When ordered CrBr3.5Cl0.5 (space group Cm) is calculated with PBE0-1/3, the computed band gap is 2.75 eV.

When a sheet of NbSeTe is calculated with DFT (LDA) (remark: doubtful), the work function is 5.33 eV.

When C6H6In2F2S4 (space group P-1) (P = 1 GPa) is calculated with HSE06+BSE, the binding energy of the lowest direct exciton is 0.857 eV, the energy of the lowest bright exciton is 3.413 eV and the refractive index at 589 nm with excitons is 2.134.

We ran r2SCAN+D3(BJ) on CI3F3Si (space group C2/m) and found that its energy of formation is -1.21 eV/atom.

When indium monobismuthide (InBi) (space group P63/mmc) is calculated with vdW-DF-C09, the density of states within about 0.2 eV of the Fermi level is 0.583 states/eV per atom and the mean Fermi velocity is 7.988 10⁵ m/s.

We ran DFT (r2SCAN) on BaZnGa2Ge (space group C2) and found that its density of states within about 0.4 eV of the Fermi level is 0.286 states/eV per atom and its energy relative to the I-4m2 order is -11.33 meV/atom.

We ran DFT (PBEsol) on Co5Pd (space group P-3m1) and found that its energy of formation is 0.09 eV/atom.

We ran revTPSS on Pb3Si4C3 (space group R3m) (remark: doubtful: it includes the strain energy of another functional's geometry) and found that its energy of formation is 0.75 eV/atom.

When Mn2AlPt (space group P4/mmm) is calculated with LAK (remark: not the ground state), the volume is 15.0 Å³/atom.

When Ag3TlZrS4 (space group P-43m) is calculated with hybrid DFT (HSE06), the computed band gap is 2.91 eV.

We ran hybrid DFT (HSE06) on Ti2N2Te (space group P-3m1) and found that its density of states within about 0.2 eV of the Fermi level is 0.207 states/eV per atom, its shear modulus (Hill average) is 68.84 GPa, its Young's modulus (Hill average) is 177.0 GPa, its elastic constant C11 is 255.4 GPa, its elastic constant C12 is 143.6 GPa and its elastic constant C13 is 69.46 GPa.

When B7N2P2As3 (space group Cm) is calculated with DFT (r2SCAN), the mean electron mass is 0.51 m_e.

We ran BEEF-vdW on MgAg2HfSe4 (space group I-4) and found that its computed band gap is 1.84 eV.

We ran MACE-MPA-0 (machine-learned potential) on Cu2PtNiAl4 (space group Pmmm) (remark: doubtful: it relaxed to a cell whose proportions differ from the given one's by over 8%) and found that its energy relative to the P4/mmm order is 14.29 meV/atom.

We ran PET-OMat-S (machine-learned potential) on PtPd2Ga (space group P4/mmm) and found that its bulk modulus is 175 GPa.

When Sr3MgFe2O9 (space group P-3m1) (-3% biaxial strain in the (0001) plane) is calculated with DFT (PBEsol), the volume is 10.8 Å³/atom.

We ran LDA (VWN) on Re2Sn2S7Se (space group P3m1) and found that its net moment is 0.13 μB/atom.

When VPd2Cu (space group Fmmm) is calculated with DFT (PBEsol) (remark: doubtful: it relaxed to a cell whose proportions differ from the given one's by over 8%), the net moment is 0.00 μB/atom.

When ytterbium oxysulfide (Yb2O2S) (space group P-3m1) (P = 12 GPa) is calculated with hybrid DFT (HSE06) (remark: 4f levels left out), the computed smallest direct gap is 4.450 eV and the hole mass (harmonic mean over directions) is 0.793 m_e.

Experimentally, CF4 (C2/c) has a = 8.435, b = 4.32, c = 8.48 Å (diffraction, on the paper's own axes). When alpha-perfluoromethane (space group C2/c) (+1% biaxial strain parallel to (001)) is calculated with HSE06+D3, the lattice constant a is 8.604 Å, the lattice constant b is 4.346 Å, the lattice constant c is 8.383 Å, the density is 2.151 g/cm³, the mean distance to the nearest neighbour is 1.326 Å and the shortest distance from C to its first shell of neighbours is 1.325 Å.

When Sr3Al2O6 (space group I4/mmm) (-2.4% biaxial strain in the (100) plane) is calculated with SevenNet-0 (machine-learned potential), the energy relative to the unstrained cell is 8.566 meV/atom and the mean in-plane stress, positive in tension is -4.463 GPa.

When MnIrCoSn (space group F-43m) is calculated with hybrid DFT (HSE06), the net moment is 1.38 μB/atom.

When PbRhO3 (space group P63/mmc) is calculated with MACE-MPA-0 (machine-learned potential) (remark: without LO-TO splitting), the top optical phonon is 580 cm-1.

When PbH3Br (space group Cmc21) (P = 5 GPa) is calculated with r2SCAN-L, the hole mass (harmonic mean over directions) is 0.798 m_e.

When ScTi2Cr3 (space group P4/mmm) (+2.4% biaxial strain parallel to (001)) is calculated with DFT (PBEsol) (remark: doubtful), the computed band gap is 0.00 eV.

When Zr4WN4 (space group I4/m) is calculated with DFT (PBEsol), the reflectance at 589 nm is 55.99 %, the refractive index at 589 nm is 2.969, the extinction coefficient at 589 nm is 3.351, the refractive index at 193 nm is 2.236 and the extinction coefficient at 193 nm is 1.750.

We ran DFT (LDA) on MgZr3Ir2NiIn2 (space group Amm2) and found that its density of states within about 0.2 eV of the Fermi level is 0.625 states/eV per atom.

We ran PET-OMat-S (machine-learned potential) on CoCu2 (space group P-3m1) and found that its bulk modulus is 157 GPa.

When MgTiO3 (R-3) is measured, the bulk modulus is 161 GPa (single crystal, high-pressure single-crystal X-ray diffraction). We ran DFT (r2SCAN) on orthorhombic perovskite MgTiO3 (space group Pnma) and found that its bulk modulus is 201 GPa.

In the lab, GaSe (hexagonal (lamellar)) shows a density of 5.01 g/cm³. We ran DFT (r2SCAN) on GaSe (space group Fm-3m) and found that its density is 6.032 g/cm³, its mean distance to the nearest neighbour is 2.735 Å, its lattice constant a is 5.471 Å and its shortest distance from Ga to another atom is 2.735 Å.

We ran SevenNet-0+D3(BJ) (machine-learned potential) on In2Ga3P5 (space group Cm) (-1.2% uniaxial strain along [010]) and found that its volume is 22.0 Å³/atom.

We ran hybrid DFT (HSE06) on PtSeO4 (space group Cmcm) (P = 5 GPa) and found that its volume is 11.3 Å³/atom.